Within PET-OMat-S (machine-learned potential), tetragonal Sr₂ZrMnO₆ in No. 123 (remark: not the ground state) is found to have a B0 of 139 GPa. monoclinic HfTa₃Si₄ in No. 6 was studied in GGA-PBEsol, where its ΔHf equals -0.6 eV atom⁻¹. Within r²SCAN, trigonal SnSeTe in No. 156 (constrained to the PtSeTe lattice) is found to have a N(E) within ~0.2 eV of EF of 0.340 states/eV per atom. tetragonal Sr₂TiRuO₆ in No. 123 (+0.75% (001) biaxial strain) was studied in LDA, where its N(E) within ~0.2 eV of EF equals 0.368 states/eV per atom. Within PET-OMat-S (machine-learned potential), orthorhombic AuInSSe in No. 25 (remark: doubtful: it includes the strain energy of another functional's geometry) is found to have a ΔHf of -0.1 eV atom⁻¹. orthorhombic HfSiO₄ in No. 65 was studied in LDA (remark: without LO-TO splitting), where its highest Γ-point phonon frequency equals 871 1/cm. Experiment gives HfSiO4 (I41/amd) a highest zone-centre phonon of 1022 cm⁻¹ (powder, Raman spectroscopy). tetragonal ordered Cd₀.₅Zn₀.₅Se in No. 115 was studied in PET-OMAD-S (machine-learned potential), where its wavenumber of the lowest-lying optical phonon at the Brillouin zone centre (negative if imaginary) equals 54.36 1/cm. Within PBE+D3(BJ), AlSb (+2.4% (111) biaxial strain) is found to have a conduction-band effective mass of 0.16 m_e. Experiment gives unstrained AlSb (F-43m) an electron mass of 0.3 m_e (approximate). cubic Ag₃Pt in No. 221 (+2.25% (001) biaxial strain, out-of-plane dimension fixed) was studied in r²SCAN, where its mean nearest-neighbor separation equals 2.900 angstrom, its shortest bond length from Ag to its first coordination sphere equals 2.900 angstrom and its longest Ag–X distance (X = first-shell neighbor) equals 2.932 angstrom. Within r²SCAN, monoclinic ordered InP₀.₃₇₅As₀.₆₂₅ in No. 6 (-2% (001) biaxial strain) is found to have a strain-induced change in total energy of 9.472 meV per atom and an avg. in-plane stress (+ = tension) of -2.808 GPa. rhombohedral ordered Sn₀.₂Si₀.₈ in No. 166 (-2.4% (10-10) biaxial strain) was studied in GFN1-xTB (tight binding), where its strain-induced change in total energy equals 12.52 meV per atom and its avg. in-plane stress (+ = tension) equals -3.524 GPa. Within GGA-PBE, CuCd2GaS4 in Cm (on the lattice of CuCd2GaSe4) is found to have a N(E) within ~0.2 eV of EF of 0.043 states/eV per atom. monoclinic CsKGe₂Br₆ in No. 6 (uniaxial ε_[100] = -3%, ε⊥ = 0) was studied in HSE06@PBE, where its calculated band-gap energy equals 3.9 eV. Within LAK, orthorhombic Ta₃AlC₄ in No. 65 is found to have a ΔHf of -0.4 eV atom⁻¹. A nanosheet of SnSe (+2% in-plane biaxial strain) was studied in PW91, where its ionisation energy equals 4.7 eV. monoclinic HfNbV₂O₈ in No. 12 (magnetic moments reversed on every other (110) plane) was studied in MS2, where its net magnetization equals 0.0 μ_B/atom. Within HSE06@PBE, trigonal ordered MoSe₁.₅Te₀.₅ in No. 156 (-0.75% uniaxial strain parallel to [0001]) is found to have a calculated band-gap energy of 1.0 eV. As measured, MoSe1.5Te0.5 (alloy, P63/mmc) has an optical gap of 1.42 eV (1 layer, photoluminescence peak). Within PW91, orthorhombic ordered ZrSi₀.₅Ge₀.₅ in No. 47 is found to have an atomic volume of 19 Å³ per atom. Within HSE06@PBE, rock-salt NaI (+2.4% (001) biaxial strain) is found to have a calculated band-gap energy of 4.5 eV. In experiments on unstrained NaI (Fm-3m), the band gap is 5.9 eV. hexagonal Pt₆GeSi₂ in No. 174 (+1% uniaxial strain parallel to [0001]) was studied in PET-OMat-S (machine-learned potential), where its atomic volume equals 15 Å³ per atom. tetragonal AgGaS₂ (at p = 2 GPa) was studied in GGA-PBEsol (remark: doubtful), where its static relative permittivity equals 10. As measured, AgGaS2 (I-42d) at ambient pressure has a static permittivity of 8.41 (average over crystal directions). Within GGA-PBEsol, hexagonal Ru₆Ge₂Si in No. 174 (+0.5% (0001) biaxial strain) is found to have a N(E) within ~0.2 eV of EF of 0.807 states/eV per atom, a strain-induced change in total energy of 0.877 meV per atom and an avg. in-plane stress (+ = tension) of 2.054 GPa. trigonal Sc₂YN₃ in No. 164 (constrained to the Sc₂InN₃ lattice) was studied in LDA, where its N(E) within ~0.2 eV of EF equals 0.037 states/eV per atom. Within GGA-PBEsol, trigonal Mg₂Cd₂S₃Se in No. 156 is found to have a calculated density of 3.803 g/cm^3, a mean nearest-neighbor separation of 2.498 angstrom, a lattice constant a of 4.116 angstrom, a cell length c of 13.35 angstrom and an average of the 4 shortest interatomic distances from the Cd site of 2.548 angstrom. AgCrSe2 in R3m (spins alternating (10-11) planes) was studied in GGA-PBEsol, where its atomic volume equals 20 Å³ per atom. In experiments on AgCrSe2 (R3m), the volume is 20.66 Å³/atom (4 K, diffraction). A sheet of WTe2 was studied in WC, where its conduction-band effective mass equals 0.32 m_e. Within PBE+D3(BJ), tetragonal ordered Zn₀.₅Hg₀.₅I₂ in No. 115 is found to have a harmonic average of the effective mass of holes over crystal directions of 0.546 m_e, a Hill shear modulus of 6.37 GPa, a Hill Young's modulus EH of 16.71 GPa, an elastic constant C11 of 36.86 GPa and an elastic constant C12 of 3.59 GPa. Within rev-vdW-DF2, α-BeI₂ (remark: without LO-TO splitting) is found to have a highest Γ-point phonon frequency of 490 1/cm. monoclinic WMoS₂Se₂ in No. 6 (-4.5% (001) biaxial strain) was studied in GW (G0W0@PBE) (remark: doubtful), where its calculated minimum direct band gap equals 1.505 eV. In experiments on WMoS2Se2 (alloy, P63/mmc), the optical gap is 1.74 eV (nanostructure, UV-Vis absorbance). Within GGA-PBEsol, triclinic Hf₂SnSiO₈ in No. 2 (-1% (010) biaxial strain) is found to have an atomic volume of 11 Å³ per atom. monoclinic LuScIn₂N₄ in No. 8 was studied in r²SCAN, where its atomic volume equals 13 Å³ per atom. Within GGA-PBEsol, tetragonal CaIn₂Si₂ in No. 99 (+1% uniaxial strain parallel to [001]) is found to have an atomic volume of 27 Å³ per atom.